DFT results

| compound | space group | case | functional | remark | result | experiment |
|---|---|---|---|---|---|---|
| PbTe2 | I4/mcm | - | HSE | - | electronic DOS in a window of about ±0.4 eV centered on the Fermi energy 0.064 states/eV per atom | - |
| CdZn2BeSeTe3 | Pm | - | r²SCAN | - | unit-cell parameter a 7.377 angstrom; length of lattice vector b 4.220 angstrom; lattice parameter c 7.396 angstrom; theoretical density 5.475 g/cm^3; mean distance to the closest neighbouring atom 2.491 angstrom; lattice angle β of the conventional cell 109.9 degrees | - |
| Zn4Mg4S5Se3 | R3m | - | GGA-PBEsol | - | effective mass of electrons 0.18 m_e | - |
| In2CuZr | P4/mmm | - | HSE | - | computed VBM–CBM gap 0.00 eV | - |
| L10 PtV | - | under biaxial strain of -2% in the (001) plane | MEAM (force field) | - | ΔE vs. the undeformed cell 19.83 meV atom⁻¹; mean in-plane stress σ_∥ (positive = tensile) -9.450 GPa | - |
| NbIrCo2 | P4/mmm | +1.6% biaxial strain in the (110) plane, other dimensions held | PET-OMat-S (machine-learned potential) | - | frequency of the lowest Γ-point optical mode (negative values denote imaginary frequencies) 128.8 cm^-1 | - |
| Ru5Ni | P-6m2 | at 10 GPa | HSEsol | - | atomic volume 12.3 Å³/atom | - |
| TiSi2C3 | P3m1 | - | LAK | - | computed lowest direct band-gap energy E_dir 1.673 eV | - |
| TiGaSi | Cmcm | +2.4% biaxial strain in the (001) plane | HISS | - | computed VBM–CBM gap 0.00 eV | - |
| ZnHgMg2Te4 | Pmm2 | under biaxial strain of +1.6% in the (100) plane | r²SCAN | - | unit-cell parameter a 4.469 angstrom; length of lattice vector b 9.216 angstrom; lattice parameter c 6.497 angstrom; theoretical density 5.119 g/cm^3; mean distance to the closest neighbouring atom 2.752 angstrom; minimum distance from Mg to its nearest neighbors 2.802 angstrom | - |
| Ga4ScN5 | I-4m2 | - | LDA | - | effective mass of electrons 0.23 m_e | - |
| Al2GeTe | I-42d | - | GGA-PBEsol | without LO-TO splitting | highest Γ-point phonon frequency 381 cm^-1 | - |
| SnLaRbBr6 | P312 | - | r²SCAN | without LO-TO splitting | highest Γ-point phonon frequency 164 cm^-1 | - |
| Zn2PbTe3 | Imm2 | - | GAM | - | effective mass of electrons 0.27 m_e | - |
| CaCoOS | Cmc21 | - | r²SCAN0 | - | computed VBM–CBM gap 4.60 eV | - |
| Al2AuNb | P4/mmm | - | GGA-PBEsol | without LO-TO splitting | highest Γ-point phonon frequency 291 cm^-1 | - |
| BaPdAs | P-6m2 | - | GGA-PBEsol | - | theoretical density 6.983 g/cm^3; mean distance to the closest neighbouring atom 2.803 angstrom; unit-cell parameter a 4.317 angstrom; lattice parameter c 4.694 angstrom; mean bond length between the Pd site and its 3 nearest neighbours 2.493 angstrom | - |
| SnO2 | C2/m | - | r²SCAN+D3(BJ) | - | average electronic part of the relative permittivity 3.782; long-wavelength index of refraction (isotropic average) 1.945 | SnO2 (P42/mnm): electronic permittivity = 4.05 (average over crystal directions); SnO2 (cassiterite, P42/mnm): refractive index = 2.04 (single crystal, at 589 nm, mean of the principal indices) |
| B8 magnesium telluride | - | - | GGA-PBEsol | - | atomic volume 25.8 Å³/atom | MgTe (P63mc): volume = 32.42 Å³/atom (diffraction) |
| Ba2SbBr | R-3m | - | PET-OMAD-S (machine-learned potential) | - | bulk modulus B_0 22 GPa | - |
| MgO2 | Pa-3 | +1.5% uniaxial strain along [001] | r²SCAN | - | frequency of the lowest Γ-point optical mode (negative values denote imaginary frequencies) 223.4 cm^-1 | - |
| Pd2PtZr | P4/mmm | - | SCAN | - | E_f -1.03 eV per atom | - |
| ilmenite-type NiMnO3 | - | under biaxial strain of -3% in the (0001) plane | r²SCAN | - | atomic volume 9.0 Å³/atom | - |
| PbGe2Si2 | R3m | lattice fixed to that of SnGe2Si2 | SevenNet-l3i5 (machine-learned potential) | without LO-TO splitting | highest Γ-point phonon frequency 392 cm^-1 | - |